First-principles data

## Sb₄As₃Br₃ (C2/m, monoclinic), 2D sheet, 1 monolayer
DFT-LDA results
vacuum work function: 5.0 eV

## Cu₂Al₃(101̄0) (P3̄m1, trigonal), 3.6 Å slab
DFT-LDA results
vacuum work function: 4.5 eV

## Hf₂NiCu(010) (Amm2, orthorhombic), 9.7 Å slab
optB88-vdW results
vacuum work function: 3.9 eV

## PtSn, (101̄0) surface slab, thickness ~7 Å, In replacing the outermost Sn atoms
optB88-vdW results
vacuum work function: 3.9 eV

## carbon (R3̄m, rhombohedral), 2D sheet, 3L
r2SCAN+rVV10 results
vacuum work function: 4.4 eV
lab value: C (graphene, P63/mmc): work function = 4.5 eV (monolayer, UPS)

## MgCdZn2O4 (Amm2), (010) surface, 7.9 Å film
r2SCAN+rVV10 results
vacuum work function: 5.6 eV

## hexagonal close-packed zinc(101̄0), 9.0 Å slab
DFT (PBEsol) results
vacuum work function: 4.4 eV
lab value: Zn (P63/mmc): work function = 4.3 eV (value at 0 K)

## NiZnSn2 (P-3m1), (10-10) surface, 14.4 Å film
r2SCAN meta-GGA results
vacuum work function: 4.5 eV